When SnTe (Fm-3m) is measured, the band gap is 0.2 eV. We ran HSE06 on SnTe [Pnma] and found that its calculated band gap Eg is 0.32 eV.
We ran DD-RSH-CAM with spin-orbit coupling on AlTaO₄ [C2/m] and found that its calculated band gap Eg is 7.48 eV.
In the lab, Bi4GeTe7 (P-3m1) shows a band gap of 0.17 eV (layered, alternating Bi2Te3 quintuple and GeBi2Te4 septuple layers, PbBi4Te7 type, single crystal, 23 K, ARPES). We ran HSE06 on Bi₄GeTe₇ [P3̄m1] and found that its calculated band gap Eg is 0.96 eV.
When Ca₃Pt₂Ga [Fd3̄m] is calculated with r2SCAN, the calculated band gap Eg is 0.00 eV.
We ran HSE06 on CeGeO₄ [I4₁/amd] and found that its calculated band gap Eg is 3.43 eV.
We ran G0W0 with spin-orbit coupling on CaAl2Si2-type BaMg₂As₂ [P3̄m1] and found that its calculated band gap Eg is 1.98 eV.
We ran r2SCAN on ordered KBr₀.₅Cl₀.₅ [R3̄m] and found that its calculated band gap Eg is 5.21 eV.
We ran r2SCAN on Cr4Ni15Ga [P4/mmm] and found that its calculated band gap Eg is 0.00 eV.
We ran HSE06 on LiPr2NbO6 [P21/c] (remark: 4f levels left out) and found that its calculated band gap Eg is 5.03 eV.
We ran HSE06 on TlAuBr₄ [C2/c] and found that its calculated band gap Eg is 2.10 eV.
We ran HSE06 on Cs2TiS3 [Cmcm] and found that its calculated band gap Eg is 2.29 eV.
When Ba2Hf3Nb4O18 [P21/c] (start: r²SCAN) is calculated with GW (G0W0 from r2SCAN), the calculated band gap Eg is 5.39 eV.
When Sr₄As₂O [I4/mmm] is calculated with HSE06, the calculated band gap Eg is 1.83 eV.
When Bi7RhSb24Se48 [Cm] is calculated with HSE06, the calculated band gap Eg is 0.94 eV.
Experiment gives LuVO4 (I41/amd) a band gap of 3.76 eV (optical absorption). When scheelite LuVO₄ is calculated with DD-r2SCANH with spin-orbit coupling, the calculated band gap Eg is 4.81 eV.
We ran r2SCAN+rVV10 on Cd4BeTe5 [I-4m2] and found that its calculated band gap Eg is 1.43 eV.
When Sr2Ti3Nb4O18 [P21/c] is calculated with HSE06, the calculated band gap Eg is 4.42 eV.
When Lu₂O₂(O₂) [C2/m] (start: r²SCAN) is calculated with GW (G0W0 from r2SCAN), the calculated band gap Eg is 6.43 eV.
We ran r2SCAN on HeSc32N32 [P-43m] (no spin) and found that its calculated band gap Eg is 0.34 eV.
When Mg₂₇TeSe₂₆ [Fm3̄m] is calculated with r2SCANh, the calculated band gap Eg is 2.84 eV.
When LiSiF5 [C2/c] is calculated with GW (G0W0 from r2SCAN), the calculated band gap Eg is 13.58 eV.
We ran GW (G0W0 from HSE06) on ordered Hg₀.₇₅Cd₀.₂₅Te [P4̄3m] (start: HSE06) and found that its calculated band gap Eg is 0.57 eV.
Experimentally, AgCuS (room-temperature orthorhombic (beta), Cmc21) has a band gap of 1.25 eV (powder, 300 K, diffuse reflectance). We ran DD-r2SCANH with spin-orbit coupling on AgCuS [Pnma] and found that its calculated band gap Eg is 1.12 eV.
When Sc₂TiO₅ [Cmc2₁] is calculated with an optimally tuned hybrid, the calculated band gap Eg is 5.61 eV.